## Rb$_5$O (space group P$\bar{6}$, #174)
optB86b-vdW results
average volume per atom: 58.5 Å3/atom

## TiVB$_2$ (space group Amm2, #38)
r²SCAN results
average volume per atom: 9.7 Å3/atom

## Ba5Ti2N6 (space group P-1)
HSE06 results
average volume per atom: 20.0 Å3/atom

## Cu$_2$WTe$_4$ (space group I$\bar{4}$2m, #121)
r2SCAN+rVV10 results
average volume per atom: 27.8 Å3/atom

## LuPb$_3$ (space group Pm$\bar{3}$m, #221)
r²SCAN results
average volume per atom: 28.1 Å3/atom

## calcite-type GaBO3 (space group R-3c)
HSE06 results
average volume per atom: 8.6 Å3/atom
experiment: volume = 8.53 Å³/atom (100 K, diffraction)

## CdGaSbS (space group Pmn2$_1$, #31)
r2SCAN+rVV10 results
average volume per atom: 26.6 Å3/atom

## In$_2$TeS$_4$ (space group I4/m, #87)
r2SCAN+rVV10 results
average volume per atom: 25.6 Å3/atom

## GaPON$_2$ (space group C2/m, #12)
HSE06 results
average volume per atom: 9.3 Å3/atom

## In$_5$ZrO$_6$(OH)$_6$ (space group P1, #1)
r²SCAN results
average volume per atom: 10.3 Å3/atom

## Li$_2$Cu$_6$Ti$_3$GeO$_{12}$ (space group P$\bar{1}$, #2)
r2SCAN+U results
average volume per atom: 11.0 Å3/atom

## MgHgAs$_8$ (space group P2$_1$, #4)
r²SCAN results
average volume per atom: 24.4 Å3/atom